Calculated properties

Ba2PdTeO6 (#225) was studied in DFT-r2SCAN, where its energy of the lowest non-ferromagnetic order relative to the ferromagnetic state equals -152.8 meV per magnetic atom. CsPSO6 (P21) was studied in r²SCAN+rVV10, where its mean atomic volume equals 16.0 Å³/atom. Within DFT-HSE06, LiC3I (#147) is found to have a theoretical bandgap of 0.00 eV. Within DFT-r2SCAN, Sr3O2I2 (#62) is found to have a heat of formation of -2.50 eV atom⁻¹. Within r²SCAN+rVV10, K2NiBr6 (#225) is found to have a ρ of 4.08 g/cm³, a crystal binding energy relative to isolated atoms of 2.83 eV atom⁻¹ and a Fermi-level density of states of 0.093 per eV per atom. Within optB86b-vdW, BiHg3O4I (#146) is found to have a heat of formation of -0.44 eV atom⁻¹. Within DFT-PBE, cubic K2SiH6 (#225) (compare: mixture) is found to have a PBE band gap of 2.02 eV. Within DD-r²SCANH with spin-orbit coupling, Tl2AlF5 (#123) is found to have a theoretical bandgap of 6.52 eV. K3AgAu2Bi2 (#12) was studied in r²SCAN+rVV10, where its heat of formation equals -0.39 eV atom⁻¹. Within r²SCAN+U, Fe(OH)2F (#9) is found to have a heat of formation of -1.62 eV atom⁻¹. CoB2O4 (#122) was studied in r²SCAN+U, where its mean atomic volume equals 7.7 Å³/atom. Within r²SCAN+rVV10, Rb2AgRhBr6 (#164) is found to have a magnetization M of 0.00 Bohr magnetons per atom. Within r²SCAN+rVV10, Bi2O2(SeO3) (#9) is found to have a ρ of 8.35 g/cm³ and a crystal binding energy relative to isolated atoms of 3.99 eV atom⁻¹. MnO2 (#87) was studied in r²SCAN+rVV10, where its heat of formation equals -2.04 eV atom⁻¹. Experimentally, MnO2 (Braunstein) has a formation enthalpy of -520 kJ/mol (298 K). Within r²SCAN+rVV10, KPaF6 (#67) is found to have a ρ of 4.88 g/cm³, an E_hull (compound itself excluded from the hull) of -39 meV per atom and a crystal binding energy relative to isolated atoms of 5.55 eV atom⁻¹. Within r²SCAN+rVV10, Rb23Pb8Sc15O30 (#2) is found to have a B0 of 21 GPa. Li3BiS3 (#161) was studied in DFT-r2SCAN, where its heat of formation equals -1.09 eV atom⁻¹. Within DFT-HSE06, LiBe2(BO3)F2 (R32) is found to have a theoretical bandgap of 8.17 eV. Within r²SCAN+rVV10, K2NbCl4F2 (#12) is found to have a ρ of 2.78 g/cm³, an E_hull (compound itself excluded from the hull) of -6 meV per atom and a crystal binding energy relative to isolated atoms of 4.17 eV atom⁻¹. Within DFT-PBE, Hf3Nb2Ga3 (#193) is found to have a mean atomic volume of 18.6 Å³/atom. In the lab, it shows a volume of 18.30 Å³/atom (diffraction). Within DFT-HSE06, Ba3Er4O9 (#143) (remark: 4f levels left out) is found to have a theoretical smallest direct gap of 4.92 eV. Ba3FeO5 (Ibam) was studied in DFT-r2SCAN, where its ρ equals 5.85 g/cm³ and its crystal binding energy relative to isolated atoms equals 5.29 eV atom⁻¹. RhIrTe4 (#164) was studied in DFT-r2SCAN, where its theoretical bandgap equals 0.00 eV. Rb3Mn4F12 (#123) was studied in r²SCAN+U, where its heat of formation equals -2.99 eV atom⁻¹.